DFT results

SnGe3 (P-3m1), +3% biaxial strain in the (0001) plane by GGA-PBEsol -> calculated bandgap energy 0.00 eV
Ce2YScO6 (#156) by LAK -> highest spin moment of any atom 0.990 μB
HfS2 (P63/mmc) by DFT-LDA (remark: doubtful: it includes the strain energy of another functional's geometry) -> E − E_1T 213.2 meV per atom
Ga2InBAs4 (Pm), +3.6% biaxial strain in the (001) plane by HSE (remark: doubtful: the step to a band edge, which was taken from another method's bands, may not hold here) -> calculated bandgap energy 0.33 eV
WMo3 (P2/m), +1.5% biaxial strain in the (001) plane by PW91 -> density of states within about 0.2 eV of the Fermi energy 0.582 states/eV per atom
CsFeBr4 (P4/mmm) by GGA-PBEsol -> formation enthalpy -0.98 eV/atom
W4S7Se (P3m1), -2% uniaxial strain along [11-20] by rev-vdW-DF2 -> mean lateral strain ε_lat 0.365 %
ordered Hf0.5Ti0.5CuGe (#65) by PBE+SOC -> density of states within about 0.4 eV of the Fermi energy 0.372 states/eV per atom
PbHgSe2 (#166), under 6 GPa by GGA-PBE -> unit cell dimension a 4.153 angstrom, unit-cell edge length c 19.81 angstrom, D_calc 9.524 g/cm^3, average distance from each atom to its closest neighbor 2.879 angstrom, shortest Hg nearest-neighbour distance 2.845 angstrom, longest Hg–X distance (X = first-shell neighbor) 2.845 angstrom
bixbyite Al2O3 (Ia-3) by SevenNet-l3i5+D3(BJ) (machine-learned potential) -> V/N 8.9 Å3/atom [observed: Al2O3 (R-3c): volume = 8.53 Å³/atom (diffraction)]
SrTaNO2 (#40) by HSE06@PBE -> calculated smallest direct gap 2.483 eV [observed: SrTaNO2 (perovskite, I4/mcm): optical gap = 2.1 eV (powder, 298 K, diffuse reflectance onset)]
cubic titanium disulfide (#227) by PET-OMAD-S (machine-learned potential) -> V/N 18.5 Å3/atom [observed: TiS2 (C2/m): volume = 39.12 Å³/atom (diffraction)]
ordered CuI0.25Cl0.75 (#215), -1% equibiaxial strain in (111) by PBE0 (remark: doubtful: the pseudopotential, basis or grid may have caused an error) -> calculated smallest direct gap 2.259 eV
ordered Al0.5In1.5O3 (#148), ordered R3 structure with 12% unlike-atom pairs by DFT-LDA -> V/N 11.4 Å3/atom
TiTaAl2 (#123) by GGA-PBE -> formation enthalpy -0.32 eV/atom
ordered InAs0.6Sb0.4 (#44) by SevenNet-0 (machine-learned potential) -> V/N 32.3 Å3/atom
ScTaNi2Ga2 (#26) by GGA-PBEsol -> density of states within about 0.4 eV of the Fermi energy 0.694 states/eV per atom
ordered Sn0.5Si0.5O2 (#216) by GGA-PBE -> unit cell dimension a 8.179 angstrom, D_calc 2.559 g/cm^3, average distance from each atom to its closest neighbor 1.671 angstrom
BaPbZr2O6 (#123), +1% equibiaxial strain in (001) by GW (G0W0@PBE) -> calculated smallest direct gap 4.101 eV
La2Si2O7 (lanthanum disilicate) (#11), +1.5% equibiaxial strain in (001) by r²SCAN -> V/N 15.1 Å3/atom [observed: unstrained La2Si2O7 (P-1): volume = 13.17 Å³/atom (diffraction)]
ordered ZnSe0.5Te0.5 (#160), +1% equibiaxial strain in (0001) by GGA-PBEsol -> strain energy 1.537 meV per atom, mean in-plane stress (negative in compression) 1.093 GPa
Cd4HgS5 (P3m1), +0.8% uniaxial strain along [0001] by GGA-PBEsol -> unit cell dimension a 4.128 angstrom, unit-cell edge length c 33.93 angstrom, D_calc 5.378 g/cm^3, average distance from each atom to its closest neighbor 2.531 angstrom, shortest Hg nearest-neighbour distance 2.544 angstrom, longest Hg–X distance (X = first-shell neighbor) 2.550 angstrom [observed: unstrained Cd4HgS5 (phase not stated): density = 5.492 g/cm³ (orthorhombic, calculated from X-ray cell)]
BAl5N5P (P3m1) by HSE06@PBE -> calculated bandgap energy 2.36 eV
Fe2RuNi (#10), in the unit cell of Fe2CoNi by GGA-PBEsol -> average distance from each atom to its closest neighbor 2.459 angstrom, average Ru-site bond length (12 nearest neighbors) 2.477 angstrom
VW2CN2 (#8) by PET-MAD-S 1.6 (machine-learned potential) -> lowest ω_opt(Γ) (< 0 if imaginary) 164.0 cm⁻¹
wurtzite Si0.5Ge0.5 by GGA-PBE -> structural energy difference relative to the I-4m2 form -283.0 meV per atom
BiTaO4 (bismuth tantalate) (#65) by GGA-PBEsol -> D_calc 8.910 g/cm^3, average distance from each atom to its closest neighbor 2.040 angstrom, unit cell dimension a 7.199 angstrom, unit-cell parameter b 7.303 angstrom, unit-cell edge length c 3.218 angstrom, average Ta-site bond length (6 nearest neighbors) 2.013 angstrom [observed: BiTaO4 (phase not stated): density = 9.149 g/cm³ (from XRD lattice parameters)]
Sc2ZrNbAg4 (#25) by PET-OMat-S (machine-learned potential) -> lowest ω_opt(Γ) (< 0 if imaginary) 45.64 cm⁻¹
rock-salt barium sulfide (#225), +2% strain along the [110] axis, no transverse cell relaxation by AM05 -> lowest ω_opt(Γ) (< 0 if imaginary) 137.4 cm⁻¹
ZrCo6Ge3Si3 (#187) by PW91 -> density of states within about 0.4 eV of the Fermi energy 0.679 states/eV per atom
YAlN2 (R-3m) by r²SCAN -> calculated bandgap energy 0.72 eV
ordered In0.5Ga0.5Te (#23) by GGA-PBEsol -> formation enthalpy -0.22 eV/atom